{"formula": "Zr2Sn", "sg": "P4/nmm", "xc": "TM", "volume [Å^3/atom]": 23}
{"formula": "BaYCu2Ga2", "sg": "P-3m1", "xc": "r2SCAN meta-GGA", "volume [Å^3/atom]": 23}
{"formula": "La2Rh4PdBi3", "sg": "P-4m2", "xc": "MACE-MPA-0 (machine-learned potential)", "volume [Å^3/atom]": 22}
{"formula": "Ge2SnSiO8", "sg": "Pmmm", "xc": "DFT (PBEsol)", "volume [Å^3/atom]": 10}
{"formula": "Sr3NiSb2O9", "sg": "P-3m1", "xc": "DFT (PBEsol)", "volume [Å^3/atom]": 13}
{"formula": "Li3UO4", "sg": "Cmmm", "xc": "DFT (PBEsol)", "volume [Å^3/atom]": 11}
{"formula": "ZrTaCoSi2", "sg": "I-4m2", "xc": "DFT (PBEsol)", "volume [Å^3/atom]": 16}
{"formula": "TiNbV2N4", "sg": "P4/mmm", "case": "-1% (110) biaxial strain", "xc": "r2SCAN meta-GGA", "volume [Å^3/atom]": 9}
{"formula": "Cd4Hf3SnO12", "sg": "P-1", "case": "uniaxial strain ∥ [001]: +3%", "xc": "PET-OMat-S (machine-learned potential)", "volume [Å^3/atom]": 13}
{"formula": "MgHg2Hf3Ti3Ag3", "sg": "Cmm2", "case": "uniaxial strain ∥ [010]: +1%", "xc": "DFT (PBEsol)", "volume [Å^3/atom]": 19}
{"formula": "9R perovskite barium metasilicate", "case": "+1.5% (0001) biaxial strain", "xc": "DFT (PBEsol)", "volume [Å^3/atom]": 12}
{"formula": "TiMoGe4", "sg": "F222", "xc": "DFT (PBEsol)", "volume [Å^3/atom]": 15}
{"formula": "LiNb3O8", "sg": "P21/c", "xc": "DFT (PBEsol)", "volume [Å^3/atom]": 11, "measured": "volume = 11.39 Å³/atom (diffraction)"}
{"formula": "Ni2AgPb", "sg": "I4/mmm", "xc": "r2SCAN meta-GGA", "volume [Å^3/atom]": 15}
{"formula": "copper cadmium tin selenide", "sg": "Pmm2", "xc": "PET-OMat-S (machine-learned potential)", "volume [Å^3/atom]": 25, "measured": "Cu2CdSnSe4 (I-42m): volume = 24.26 Å³/atom (diffraction)"}
{"formula": "Mg2ZnSe2Te", "sg": "I-4m2", "xc": "LDA+U", "volume [Å^3/atom]": 26}